Li2P2Te3S3 [Cm] by PBE → ΔEf -0.34 eV/atom
GaAl₃N₄ [Pm, No. 6], -1% (010) biaxial strain by HSE06@PBE → calculated lowest direct bandgap 4.984 eV; vs lab value: Al0.75Ga0.25N (alloy, wurtzite, P63mc): band gap 5.25 eV (film, 300 K, deep-UV photoluminescence)
AlInPAs [R3m, No. 160], +1.6% (112̄0) biaxial strain, out-of-plane dimension fixed by PBE → calculated band gap 0.77 eV
cubic GeTe [Fm-3m] by WC → ΔEf -0.11 eV/atom; vs lab value: GeTe (R3m): formation enthalpy -49.6 kJ/mol (at 298 K)
InGaAl₂Sb₄ [P4̄m2, No. 115] by r2SCAN (remark: doubtful) → εs 14.0
SrNb₃S₆ [R3m, No. 160] by MACE-MPA-0 (machine-learned potential) → ΔEf -0.96 eV/atom
Cd₂GaIn₃O₈ [R3̄m, No. 166] by PBEsol → calculated lowest direct bandgap 1.012 eV
CuS [Fm3̄m, No. 225] by rev-vdW-DF2 → electronic density of states near the Fermi level (within about 0.2 eV) 0.534 states/eV per atom, ⟨vF⟩ 7.526 10⁵ m/s, relative energy vs. the P63/mmc polymorph 80.30 meV atom⁻¹
ThCr2Si2-type BaCo₂As₂, alternating spin-up and spin-down (100) planes by PBE → magnetic moment 0.00 μ_B/atom
AgGaSeTe [Cc, No. 9], -1.2% (001) biaxial strain by GLLB-SC → hole effective mass mh* harmonically averaged over directions 0.164 m_e
BiAlSb₂Te₆ [R3m, No. 160] by r2SCAN+D3(BJ) → average volume per atom 31.8 Å³ per atom
H₂InFeS₄ [Pm, No. 6] by PBEsol → mean distance between the S site and its first-shell neighbors 2.095 Å